First-principles data

trigonal Cd2MgAs2 (space group No. 164); r2SCAN+rVV10; volume: 22.0 Å³ per atom
chalcopyrite CdSnAs2 (space group I-42d); r2SCAN+rVV10; density: 5.66 g/cm³; energy above competing phases: -53 meV/atom; cohesive energy: 2.91 eV/atom; vs experiment: density 5.72 g/cm³ (chalcopyrite)
CsBi3S5 (space group Pnma); DFT-HSE06; calculated band gap: 1.98 eV
monoclinic TaHg2NaF8 (space group No. 10); DFT-HSE06; calculated band gap: 4.79 eV
tetragonal InBe2AgTe4 (space group No. 82); DFT-HSE06; calculated band gap: 1.62 eV
orthorhombic KCuO2 (potassium cuprate(III)) (space group No. 63); r2SCAN+rVV10; density: 3.34 g/cm³; cohesive energy: 3.87 eV/atom
monoclinic NaVO3 (sodium trioxovanadate(V)) (space group No. 8); DFT-HSE06; calculated band gap: 2.23 eV; vs experiment: NaVO3 (C2/c): band gap 3.1 eV (powder, 295 K, diffuse reflectance)
cubic IrLi (space group No. 221); DFT-r2SCAN; volume: 11.8 Å³ per atom; vs experiment: IrLi (P-6m2): volume 13.36 Å³/atom (diffraction)